DFT results

Q: What does r²SCAN give for rhombohedral Ag6 Al1 F12 (space group R-3, #148)?
A: The average phonon frequency of the Ag atoms is 110 cm-1, the average phonon frequency of the Al atoms is 433 cm-1 and the average phonon frequency of the F atoms is 242 cm-1.

Task: estimate the r²SCAN + SOC result for orthorhombic O2 Ta1 (space group Pbca, #61) (remark: The undoped crystal's own electrons and holes change the coefficient by 10 μV/K or more up to 10²¹ per cm³ at 300 K, up to 10²¹ at 600 K and up to 10²¹ at 900 K, and the second set's often at heavier doping and lower temperature too. Those values, of which some even have their sign reversed, hang on the overlap, and on giving electrons and holes the same relaxation time. r2SCAN can close a real gap. HSE06 gives these bands a gap of 0.45 eV).
Answer: relaxation-time-normalized electrical conductivity of the undoped crystal at room temperature 3.8 ×10¹⁸ per Ω m s, relaxation-time-normalized electrical conductivity of the undoped crystal at 600 K 8.7 ×10¹⁸ per Ω m s and relaxation-time-normalized electrical conductivity of the undoped crystal at 900 K 14 ×10¹⁸ per Ω m s

In the lab, BN (zincblende, F-43m) shows a zone-centre LO phonon of 162 meV (approximate value, Raman spectroscopy).
Q: What does r²SCAN and r²SCAN+rVV10 give for r-BN (space group R3m, #160)?
A: The largest ωLO among the polar modes is 1622 cm-1.

Task: estimate the r²SCAN result for tetragonal Li1 Rb1 S1 (space group P4/nmm, #129) (temperature: 300 K).
Answer: phonon frequency at which cumulative κ_lat reaches 50% of the total 40 cm-1 and phonon frequency at which cumulative κ_lat reaches 90% of the total 158 cm-1

Q: What does r²SCAN give for hexagonal Co3 Ru1 (space group P-6m2, #187) (temperature: 600 K) (remark: metallic, and in good metals electrons carry most of the heat; by PBEsol, their part is 46 W/(m K) at 300 K; the lattice part leaves out scattering by electrons, so may be too high)?
A: The lattice thermal conductivity is 3.9 W m-1 K-1, the lattice thermal conductivity κl in the absence of isotopic disorder is 3.9 W m-1 K-1, the lattice thermal conductivity at a grain size of 100 nm is 3.5 W m-1 K-1, the phonon thermal diffusivity is 1.1 mm²/s, the isochoric volumetric heat capacity is 3.52 MJ/(m³ K) and the heat-capacity-weighted anharmonic linewidth (% of frequency) is 3.4.

Q: What does r²SCAN+rVV10 and HSE06 give for triclinic C18H32MnN2O8P2 (space group P-1, #2)?
A: The largest ωLO among the polar modes is 3532 cm-1.

Task: estimate the r²SCAN result for Cs2LiPO4 (space group Cmc21) (remark: signs depend on the cell's orientation).
Answer: second-order nonlinear coefficient d33 -1.71 pm/V, second-order nonlinear coefficient d31 1.55 pm/V and second-order nonlinear coefficient d32 -0.63 pm/V

Task: estimate the r²SCAN + SOC result for electron transport in cubic Ba1 La1 Mg1 O6 Sb1 (space group F-43m, #216) (remark: The electrons are so heavy that they may hop rather than move in bands, which the calculation assumes).
Answer: Seebeck coefficient α for a doping density of 1e+18/cm³ at 900 K -958 uV/K, Seebeck coefficient α for a doping density of 1e+19/cm³ at 900 K -760 uV/K, Seebeck coefficient α for a doping density of 1e+20/cm³ at 900 K -562 uV/K and Seebeck coefficient α for a doping density of 1e+21/cm³ at 900 K -363 uV/K

Task: estimate the r²SCAN+rVV10 result for CdZn4Te5 (space group P3m1).
Answer: specific heat at constant volume at 298 K 0.238 J/(g K)

Q: What does r²SCAN give for hexagonal Al1 Mg1 Y1 (space group P-62m, #189)?
A: The rms Fermi velocity is 0.44 ×10⁶ m/s, the Fermi-level density of states g(EF) summed over spin is 0.16 per eV per atom, the λe-ph is 0.10, the transport electron-phonon coupling constant is 0.11, the energy below which phonons contribute 50% of the transport coupling constant λtr is 16 meV and the phonon energy ħω below which 50% of the resistivity ρ(77 K) arises is 13 meV.

Q: What does r²SCAN give for cubic B6 Co20 Mn3 (space group Fm-3m, #225)?
A: The ZPE-induced relative change in equilibrium volume is 0.79 % of volume, the 300 K volume is 9.94 A^3/atom, the crystal density (300 K) is 8.11 g/cc, the static-lattice bulk modulus is 206 GPa, the inverse compressibility at 0 K is 200 GPa and the inverse compressibility at room temperature is 195 GPa.

When Ag1 O4 S1 (beta, monoclinic CuSO4-related, P21/c) is measured, the highest zone-centre phonon is 1184 cm⁻¹ (powder, Raman spectroscopy).
Q: What does r²SCAN give for triclinic Ag1 O4 S1 (space group P-1, #2) (remark: without LO-TO splitting)?
A: The highest Γ-point phonon frequency is 1104 cm-1.